Simulation summary

Calculations on Zn₇Sn₃ (C2/m) with PBEsol yield a ⟨d_NN⟩ (Zn site, 12-fold coordination) of 3.008 Å.
Calculations on La₃YBi₄ (Cmmm) (+2.25% shear strain between [100] and [001]) with PBEsol (remark: without LO-TO splitting) yield an ω_max(Γ) of 148 cm^-1.
With HSE12s, we obtain for CdZn₄S₃Te₂ (R3m) (remark: without LO-TO splitting) an ω_max(Γ) of 334 cm^-1.
Calculations on CoPt (P4/nmm) with LDA yield an atomic volume of 12.6 Å^3/atom. Measurements on CoPt (P4/mmm) find a volume of 13.34 Å³/atom (diffraction).
Calculations on Zr4V3CrGe4 (C2/m) (at 10 GPa) with HSE06 yield a calculated VBM–CBM gap of 0.00 eV.
With r2SCAN+D4, we obtain for CuInSiS₄ (I4̄) (+1% biaxial strain in the (001) plane) (remark: without LO-TO splitting) an ω_max(Γ) of 527 cm^-1.
Calculations on AlFeO₃ (Amm2) with r2SCAN (remark: not the ground state) yield a net magnetization of 1.00 μ_B/atom. In experiments on AlFeO3 (orthorhombic, Pna21), the saturation moment per atom is 0.08 μB (powder, approximate, spontaneous magnetization per Fe).
Calculations on Sc2InYN4 (R-3m) with PBEsol yield an atomic volume of 12.3 Å^3/atom.
With r2SCAN+rVV10, we obtain for HfTaCSb (P6₃mc) an enthalpy of formation of -0.66 eV/atom.
Calculations on Sc₂Si₂S₇ (C2/m) with PBEsol yield an enthalpy of formation of -1.09 eV/atom.
Calculations on Al₄AsP₃ (P3m1) with LDA yield a static dielectric constant κ of 10.9.
With r2SCAN, we obtain for HfMoNb₂Ge₂ (I4mm) a calculated density of 9.654 g/cm^3, an average nearest-neighbor distance of 2.669 Å, a lattice parameter a of 3.806 Å, a c of 14.38 Å and a ⟨d_NN⟩ (Mo site, 5-fold coordination) of 2.725 Å.
Calculations on SrCu (R-3m) (-3% uniaxial strain along [0001], other dimensions held) with HSE06 (remark: without LO-TO splitting) yield an ω_max(Γ) of 162 cm^-1.
With r2SCAN+SOC, we obtain for Hf₂ZrN (Immm) an atomic volume of 17.6 Å^3/atom.
Calculations on SrZn₂P₂ (P3̄m1) (at 12 GPa) with vdW-DF-C09 yield an atomic volume of 17.8 Å^3/atom.
Calculations on BiAsSeTe₂ (R3̄m) (on the lattice of BiSbSeTe2) with r2SCAN+rVV10 yield an average nearest-neighbor distance of 2.955 Å and a ⟨d_NN⟩ (As site, 6-fold coordination) of 2.905 Å.
With LAK, we obtain for Cd₃ZnS₂Te₂ (R3m) a calculated VBM–CBM gap of 0.73 eV.
With HSE06, we obtain for alpha-PbO (-0.8% uniaxial strain along [100]) a calculated VBM–CBM gap of 1.91 eV. When unstrained PbO (litharge (α, tetragonal), P4/nmm) is measured, the band gap is 1.9 eV.
Calculations on MgCu₃ (I4/mmm) with LDA yield a density of electronic states g(E) within roughly 0.2 eV on either side of the Fermi level of 0.289 states/eV per atom and an average Fermi velocity of 10.89 10⁵ m/s.
Calculations on ScAlN₂ (C2/m) with HSE06 yield a calculated VBM–CBM gap of 1.91 eV.
Calculations on RbK₂NaBr₄ (P2/m) (+3% biaxial strain in the (001) plane, other dimensions held) with r2SCAN (remark: without LO-TO splitting) yield an ω_max(Γ) of 136 cm^-1.
With rMS-RPBEl, we obtain for TaMo₃ (Fm3̄m) a density of electronic states g(E) within roughly 0.2 eV on either side of the Fermi level of 0.489 states/eV per atom and an average Fermi velocity of 7.023 10⁵ m/s.
With r2SCAN+rVV10, we obtain for Ta3Nb3Ir2 (R32) (remark: doubtful: the average over energy may be far from the value at the Fermi level itself, and can even change the other way) a density of electronic states g(E) within roughly 0.2 eV on either side of the Fermi level of 0.452 states/eV per atom.
With HSE06+D3, we obtain for γ′-GaSe (-1.5% biaxial strain in the (0001) plane) a lattice parameter a of 3.715 Å, a c of 24.67 Å, a calculated density of 5.023 g/cm^3, an average nearest-neighbor distance of 2.443 Å, a shortest Ga–neighbor distance in the first coordination shell of 2.442 Å and a largest Ga–ligand distance in the first coordination shell of 2.445 Å. As measured, unstrained GaSe (hexagonal, P63/mmc) has a density of 5.03 g/cm³.
With PET-MAD-S 1.6 (machine-learned potential), we obtain for Mo₄ZnAlC₂ (P6̄m2) an atomic volume of 13.4 Å^3/atom.
Calculations on CsLiH₄N₂ (Pm) with PBEsol yield a ⟨d_NN⟩ (Li site, 5-fold coordination) of 2.010 Å.
Calculations on NiSi₂ (Fm3̄m) (+1% biaxial strain in the (001) plane) with MACE-MPA-0 (machine-learned potential) yield an atomic volume of 13.6 Å^3/atom. When unstrained NiSi2 (Fm-3m) is measured, the volume is 13.17 Å³/atom (diffraction).
Calculations on TaGe₂ (P6₄22) (on the lattice of TaSi2) with PBEsol yield an average nearest-neighbor distance of 2.573 Å and a ⟨d_NN⟩ (Ge site, 14-fold coordination) of 2.838 Å.
Calculations on ZnAlBO4 (I-4) (-1.6% biaxial strain in the (001) plane) with r2SCAN yield a static dielectric constant κ of 6.6.
With HSE06, we obtain for orthorhombic CrB (+0.75% shear strain between [001] and [010]) a lowest zone-centre optic mode frequency (negative when imaginary) of 279.9 cm^-1.
Calculations on beta-Ta₂H with vdW-DF-cx yield an enthalpy of formation of -0.20 eV/atom. Experiment gives Ta2H (phase not stated) a formation enthalpy of -32.6 kJ/mol, or -0.113 eV/atom (single crystal, 298 K).
With PET-OMAD-S (machine-learned potential), we obtain for Cs2AgAuTiS4 (C222) (at 0.5 GPa) an atomic volume of 25.9 Å^3/atom.